| compound | symmetry | case | observed | theory | remark | result |
|---|---|---|---|---|---|---|
| Na6CS | Pmmm | at a pressure of 4.5 GPa | - | PBEsol | - | lattice constant a 4.576 Å; lattice constant b 4.939 Å; lattice constant c 7.927 Å; density 1.687 g/cm³; mean distance to the nearest neighbour 2.455 Å; shortest distance from Na to its first shell of neighbours 2.401 Å |
| KSn2Br5 | I4/mcm | - | - | PET-MAD-S 1.6 (machine-learned potential) | - | volume 32.5 Å³/atom |
| SnGe9 | Imm2 | - | - | LDA | - | volume 23.9 Å³/atom |
| CuS2 | Pnnm | +1.5% uniaxial strain along [100], other dimensions held | unstrained CuS2 (pyrite, Pa-3): band gap = 0 eV (a metal, no gap) | revPBE | - | calculated band gap 0.00 eV |
| TiZrTe4 | P2/m | uniaxial strain ∥ [010]: +1.2% | - | LDA | - | calculated band gap 0.00 eV |
| SnC | Imm2 | - | - | rev-vdW-DF2 | - | volume 17.9 Å³/atom |
| Au2Ga2SSe3 | P3m1 | - | - | PBE+D3(BJ) | - | density of states within about 0.2 eV of the Fermi level 0.316 states/eV per atom |
| Hg | I4/mmm | - | Hg (P21/c): volume = 45.13 Å³/atom (diffraction) | PBE | doubtful | volume 28.7 Å³/atom |